Computed values

Compound & Symmetry & Theory & Atomic volume [Å^3/atom] & expt. \\
\hline
KAg2SbS4 & I-42m & r2SCAN & 25.4 & volume 25.01 Å³/atom (diffraction) \\
CaLuHf2N4 & P2/m & r2SCAN & 12.6 & - \\
Li2NiFeO4 & P2/m & r2SCAN+U & 8.8 & - \\
OsSiTe & P21/c & r2SCAN+rVV10 & 18.5 & - \\
Fe3Te & P4/nmm & r2SCAN & 19.3 & - \\
B3 magnesium sulfide & - & HSE06 & 22.7 & MgS (Fm-3m): volume 17.61 Å³/atom (diffraction) \\
Na3SnCl7 & Cm & r2SCAN+rVV10 & 28.5 & - \\
V2WO8 & P212121 & r2SCAN+U & 14.2 & - \\